## In3Al2Sb5 [I-4m2], (100) surface, 9.0 Å film
HSE06 results
calculated band gap Eg: 1.3 eV

## RbRuF6 [#166]
HSE06 results
calculated band gap Eg: 3.7 eV

## La2TeS2 [#70]
HSE06 results
calculated band gap Eg: 1.9 eV

## MgZrAg [P4/nmm], (110) surface, 11.6 Å film
HSE12 results
calculated band gap Eg: 0.0 eV

## Bi5Sb3O14 [#2]
HSE06 results
calculated band gap Eg: 2.4 eV

## Ti2NbCN2 [I4mm], (110) surface, 6.4 Å film
r2SCAN+SOC results
calculated band gap Eg: 0.0 eV

## Ag4TeO5 (001) [#87], 7.8-Å-thick slab
HSE06 results
calculated band gap Eg: 1.4 eV

## EuIrSn2 [#63]
HSE06 results
calculated band gap Eg: 0.0 eV

## Li2TlCl3 (010) [#71], 7.7-Å-thick slab
HISS results
calculated band gap Eg: 4.6 eV

## NbCu4 [#87]
r2SCAN results
calculated band gap Eg: 0.0 eV

## Hf2PtGe2 (010) [#12], 8.1-Å-thick slab
PBEsol results
calculated band gap Eg: 0.0 eV

## YCuO3 (010) [#57], 12.1-Å-thick slab
HSE06 results
calculated band gap Eg: 2.0 eV

## Sc5NO5 (100) [#12], 9.4-Å-thick slab
r2SCAN results
calculated band gap Eg: 0.0 eV

## AgAlO2 [I-42d], (110) surface, 7.0 Å film
PBEsol results
calculated band gap Eg: 1.3 eV
observed: bulk AgAlO2 (β, cristobalite type): band gap = 2.83 eV

## Rh3Cu (100) [#139], 5.6-Å-thick slab
optB88-vdW results
calculated band gap Eg: 0.0 eV

## TaW2 (100) [#12], 9.6-Å-thick slab
optPBE-vdW results
calculated band gap Eg: 0.0 eV

## HfPtZn (100) [#63], 8.6-Å-thick slab
r2SCAN results
calculated band gap Eg: 0.0 eV

## NaLiMnI3Br [#1]
HSE06 results
calculated band gap Eg: 4.5 eV

## rutile PbO2
N12 results
calculated band gap Eg: 0.0 eV
observed: optical gap = 1.7 eV (β)

## MgScS2 (11-20) [#166], 3.6-Å-thick slab
HSE06 results
calculated band gap Eg: 0.0 eV

## Ga, (010) thin film, around 12 angstroms thick, outermost gallium swapped out for indium
HSE06 results
calculated band gap Eg: 0.0 eV

## Ag2SiTe3 [Cc], (010) surface, 6.6 Å film
PBEsol results
remark: doubtful: the gap is so narrow that the bands may be crossed or inverted
calculated band gap Eg: 0.1 eV

## HfRh2Al5 [I4/mmm], (100) surface, 6.1 Å film
optPBE-vdW results
calculated band gap Eg: 0.0 eV

## ThNCl [#129]
HSE06 results
calculated band gap Eg: 3.7 eV
observed: band gap = 3.79 eV (UV-vis diffuse reflectance)